Simulation summary

Fe2TiSi (space group Fm-3m), compare: mixture | LDA | V0 (LDA) 10.84 Å3/atom | LDA-calculated formation enthalpy ΔHf at 0 K -0.788 eV atom⁻¹
SrCuSb (space group P63/mmc), compare: mixture | LDA | V0 (LDA) 24.24 Å3/atom | LDA-calculated formation enthalpy ΔHf at 0 K -0.734 eV atom⁻¹
alpha-platinum dioxide (space group P-3m1), compare: structure | LDA | V0 (LDA) 11.09 Å3/atom | LDA-calculated formation enthalpy ΔHf at 0 K -0.760 eV atom⁻¹ [experimental value: PtO2 (phase not stated): formation enthalpy = -133.3 kJ/mol]
NbBe3 (space group R-3m), compare: elements | LDA | V0 (LDA) 10.05 Å3/atom | LDA-calculated formation enthalpy ΔHf at 0 K -0.215 eV atom⁻¹
TiWC2 (space group P63/mmc), compare: mixture | LDA | V0 (LDA) 9.76 Å3/atom | LDA-calculated formation enthalpy ΔHf at 0 K -0.627 eV atom⁻¹
alpha-quartz GeO2 (space group P3121), compare: structure | LDA | V0 (LDA) 12.92 Å3/atom | LDA-calculated formation enthalpy ΔHf at 0 K -1.880 eV atom⁻¹ [experimental value: volume = 13.53 Å³/atom (diffraction), formation enthalpy = -551 kJ/mol (hexagonal, 298 K)]
CeMgF6 (space group Fm-3m), compare: mixture | LDA | V0 (LDA) 17.10 Å3/atom | LDA-calculated formation enthalpy ΔHf at 0 K -3.790 eV atom⁻¹
tetragonal copper manganese arsenide, compare: mixture | LDA | V0 (LDA) 12.73 Å3/atom | LDA-calculated formation enthalpy ΔHf at 0 K 0.038 eV atom⁻¹ | maximum local magnetic moment (LDA) 2.47 μ_B
Cu3Au-type La3In, compare: elements | LDA | V0 (LDA) 29.49 Å3/atom | LDA-calculated formation enthalpy ΔHf at 0 K -0.336 eV atom⁻¹ | maximum local magnetic moment (LDA) 0.00 μ_B [experimental value: volume = 32.88 Å³/atom (diffraction)]
NbNiB (space group Cmcm), compare: mixture | LDA | V0 (LDA) 10.69 Å3/atom | LDA-calculated formation enthalpy ΔHf at 0 K -0.620 eV atom⁻¹ [experimental value: volume = 11.41 Å³/atom (diffraction)]
(S4)(PF6)2 (space group C2/m), compare: mixture | LDA | V0 (LDA) 13.94 Å3/atom | LDA-calculated formation enthalpy ΔHf at 0 K -2.185 eV atom⁻¹
Ba2NdBiO6 (space group P21/c), compare: mixture | LDA (remark: 4f levels left out) | V0 (LDA) 16.00 Å3/atom | LDA-calculated formation enthalpy ΔHf at 0 K -2.674 eV atom⁻¹
tantalum oxynitride (space group P21/m), compare: structure | LDA | V0 (LDA) 10.45 Å3/atom | LDA-calculated formation enthalpy ΔHf at 0 K -2.224 eV atom⁻¹ [experimental value: TaON (P21/c): volume = 10.76 Å³/atom (diffraction)]
tungsten ditelluride (space group R-3m), compare: structure | LDA | V0 (LDA) 24.63 Å3/atom | LDA-calculated formation enthalpy ΔHf at 0 K -0.085 eV atom⁻¹ [experimental value: WTe2 (Pmn21): formation enthalpy = -38 kJ/mol (single crystal, 298.15 K, fluorine combustion calorimetry)]
Na2ZnO2 (space group Ibam), compare: structure | LDA | V0 (LDA) 12.47 Å3/atom | LDA-calculated formation enthalpy ΔHf at 0 K -1.559 eV atom⁻¹ [experimental value: Na2ZnO2 (phase not stated): formation enthalpy = -188 kcal/mol (298 K)]
Sr(N3)2 (space group Fddd), compare: mixture | LDA | V0 (LDA) 13.79 Å3/atom | LDA-calculated formation enthalpy ΔHf at 0 K -0.477 eV atom⁻¹ [experimental value: formation enthalpy = 7.193 kJ/mol (thermochemical measurement)]
Li4Fe2Ti2O9 (space group Cmmm), compare: mixture | LDA | V0 (LDA) 9.34 Å3/atom | LDA-calculated formation enthalpy ΔHf at 0 K -2.440 eV atom⁻¹ | maximum local magnetic moment (LDA) 3.18 μ_B
Sr4GeO6 (space group R-3c), compare: mixture | LDA | V0 (LDA) 13.78 Å3/atom | LDA-calculated formation enthalpy ΔHf at 0 K -2.881 eV atom⁻¹
2H-lanthanum dibromide, compare: mixture | LDA | V0 (LDA) 31.32 Å3/atom | LDA-calculated formation enthalpy ΔHf at 0 K -1.760 eV atom⁻¹ | maximum local magnetic moment (LDA) 0.33 μ_B [experimental value: volume = 33.71 Å³/atom (diffraction)]
pyrite-type palladium diarsenide, compare: elements | LDA | V0 (LDA) 17.46 Å3/atom | LDA-calculated formation enthalpy ΔHf at 0 K -0.382 eV atom⁻¹ [experimental value: volume = 17.87 Å³/atom (diffraction)]
RbNdBeO3 (space group P63/mmc), compare: mixture | LDA (remark: 4f levels left out) | V0 (LDA) 15.08 Å3/atom | LDA-calculated formation enthalpy ΔHf at 0 K -2.819 eV atom⁻¹
TiTa4N5 (space group P63/mmc), compare: mixture | LDA | V0 (LDA) 10.13 Å3/atom | LDA-calculated formation enthalpy ΔHf at 0 K -1.648 eV atom⁻¹ | maximum local magnetic moment (LDA) 0.00 μ_B
boron nitride (space group F-43m), compare: structure | LDA | V0 (LDA) 5.74 Å3/atom | LDA-calculated formation enthalpy ΔHf at 0 K -1.560 eV atom⁻¹ [experimental value: volume = 5.91 Å³/atom (diffraction), formation enthalpy = -266.1 kJ/mol, or -1.379 eV/atom (cubic (c-BN), 298 K)]
GdGaAl (space group P-6m2), compare: mixture | LDA | V0 (LDA) 19.60 Å3/atom | LDA-calculated formation enthalpy ΔHf at 0 K -0.617 eV atom⁻¹ | maximum local magnetic moment (LDA) 6.99 μ_B
SrCuAs (space group P63/mmc), compare: mixture | LDA | V0 (LDA) 20.86 Å3/atom | LDA-calculated formation enthalpy ΔHf at 0 K -0.847 eV atom⁻¹
ZnPdF6 (space group R-3), compare: mixture | LDA | V0 (LDA) 11.27 Å3/atom | LDA-calculated formation enthalpy ΔHf at 0 K -1.875 eV atom⁻¹ [experimental value: volume = 12.10 Å³/atom (diffraction)]
chalcopyrite CuBS2, compare: elements | LDA | V0 (LDA) 13.41 Å3/atom | LDA-calculated formation enthalpy ΔHf at 0 K -0.455 eV atom⁻¹